{"formula": "calcium zinc oxysulfide", "sg": "P6_3mc", "xc": "DSH", "calculated energy gap [eV]": 4.8, "measured": "optical gap = 4.5 eV (the peak of the host exciton's band, not its onset, at 10 K, by luminescence excitation spectroscopy, on a powder)"}
{"formula": "Mn2InP2", "sg": "Cmmm", "xc": "PBEsol+DMFT", "remark": "not the ground state", "largest long-lived d-shell local moment in the paramagnetic state [Bohr magnetons]": 1.223, "largest instantaneous d-shell moment m_inst [Bohr magnetons]": 2.241, "m*/m_band": 2.491}
{"formula": "NiPt2Cu2Ga", "sg": "P2/m", "xc": "BEEF-vdW", "mean atomic volume [A^3/atom]": 14}
{"formula": "MgSi2O5", "sg": "Cmcm", "xc": "DD-RSH-CAM+SOC", "calculated direct band gap [eV]": 9.104}